Within rev-vdW-DF2, alpha-germanium selenide [Pnma] (-1% biaxial strain in the (100) plane) is found to have a longest distance from Ge to its first shell of neighbours of 2.603 Å and a strain normal to the (100) plane of 0.312 %.
Within GGA-PBE, ordered MnHg0.5Cd0.5 [Fm-3m] (-1.2% uniaxial strain along [111]) is found to have a volume of 18 Å³ per atom.
Within mBJ, 8H-zinc sulphide is found to have a computed band gap of 3.7 eV. In experiments on it, the band gap is 3.83 eV (8H).
Within PET-OMAD-S (machine-learned potential), rock-salt magnesium oxide is found to have a volume of 9 Å³ per atom. In experiments on MgO (Fm-3m), the volume is 9.34 Å³/atom (diffraction).
Within GGA-PBEsol, InGaZnO4 [R3m] (remark: doubtful) is found to have a hole mass (harmonic mean over directions) of 1.006 m_e.
cinnabar-type mercury(II) oxide (+1.5% biaxial strain in the (0001) plane) was studied in PBEsol+D3(BJ), where its computed band gap equals 1.2 eV. Experiment gives unstrained HgO (Pnma) a band gap of 2.2 eV.
lonsdaleite (C) [P63/mmc] was studied in GGA-PBEsol, where its elastic constant C33 equals 1337 GPa and its elastic constant C44 equals 462.5 GPa.
Co3Fe [Pm-3m] was studied in r2SCAN+rVV10, where its density of states within about 0.2 eV of the Fermi level equals 0.586 states/eV per atom, its mean Fermi velocity equals 4.941 10⁵ m/s, its spin polarisation near the Fermi level equals -58.43 % and its largest spin moment on one atom equals 2.876 μB.